crystal, space group, case, method, remark, result, lab value
BeSe, #129, -, GFN1-xTB (tight binding), doubtful: it relaxed to a cell whose proportions differ from the given one's by over 8%; without LO-TO splitting, top optical phonon 501 cm-1, "BeSe (F-43m): highest zone-centre phonon 501 cm⁻¹ (film, Raman scattering)"
Cu4PtAl5, #123, -, WC, doubtful: it includes the strain energy of another functional's geometry, energy of formation -0.3 eV/atom, -
AuCd-type NbPt, -, -, mBEEF, -, energy of formation -0.8 eV/atom, -
Sc2InAl2N5, #12, "+2% biaxial strain in the (001) plane, other dimensions held", HSE06 hybrid DFT, -, theoretical smallest direct gap 3.209 eV, -
Ca2SnGeSe4, #10, -, r2SCAN meta-GGA, -, hole mass (harmonic mean over directions) 0.331 m_e, -
ordered Hg0.5Zn0.5Te, #115, "+3% biaxial strain in the (001) plane, other dimensions held", SOGGA11-X, -, theoretical band gap 2.2 eV, -
PtAl4Ge, #123, -, HSE12s, -, bulk modulus 106 GPa, -
Na2ZnSnS4, I-42m, -, DFT (PBEsol), -, hole mass (harmonic mean over directions) 1.555 m_e; shear modulus (Hill average) 7.89 GPa; Young's modulus (Hill average) 22.21 GPa; elastic constant C11 46.10 GPa; elastic constant C12 41.69 GPa, -